We ran PET-OMat-S (machine-learned potential) on Ca2MgMoO6 in C2/m and found that its incompressibility is 131 GPa.
When rhombohedral C₄Cl₃CoO₄Si in R3 is calculated with rVV10, the incompressibility is 11 GPa.
We ran DFT-r2SCAN on SrLi2Ni in Cmcm and found that its incompressibility is 26 GPa.
When rhombohedral Ta₇Cr₆ in R3̄m is calculated with MACE-MPA-0 (machine-learned potential), the incompressibility is 216 GPa.
When tetragonal Ag₆CdIn in P4/mmm is calculated with DFT-r2SCAN, the incompressibility is 94 GPa.
When rhombohedral TlInF₆ in R3̄ is calculated with DFT-HSE06, the incompressibility is 14 GPa.
When orthorhombic HfZr₂Ni₄Ge₄ in Immm is calculated with DFT-PBEsol, the incompressibility is 172 GPa.
When trigonal GaAl₆BN₈ in P3m1 is calculated with DFT-PBEsol, the incompressibility is 208 GPa.
We ran DFT-PBEsol on Ca2ScCu4Ge3 in P-4m2 and found that its incompressibility is 84 GPa.
When tetragonal ordered Si₀.₅Ge₀.₅ in I4̄ is calculated with GFN1-xTB (tight binding), the incompressibility is 78 GPa.
When tetragonal PbO in P4/nmm is calculated with rev-vdW-DF2, the incompressibility is 36 GPa. As measured, it has a bulk modulus of 23.1 GPa (powder, high-pressure X-ray diffraction).
We ran DFT-r2SCAN on tetragonal Os₄Pt₅ in I4/mmm and found that its incompressibility is 322 GPa.
We ran PET-OMat-S (machine-learned potential) on orthorhombic Ti₃NbSi₂ in Fmm2 and found that its incompressibility is 152 GPa.
When tetragonal SrCaMgAl₇ in P4̄m2 is calculated with PET-OMat-S (machine-learned potential), the incompressibility is 50 GPa.
We ran DFT-PBEsol on cubic TiBi in P2₁3 and found that its incompressibility is 98 GPa.
We ran PET-OMAD-S (machine-learned potential) on tetragonal NaAlGeSe₄ in I4̄ and found that its incompressibility is 21 GPa.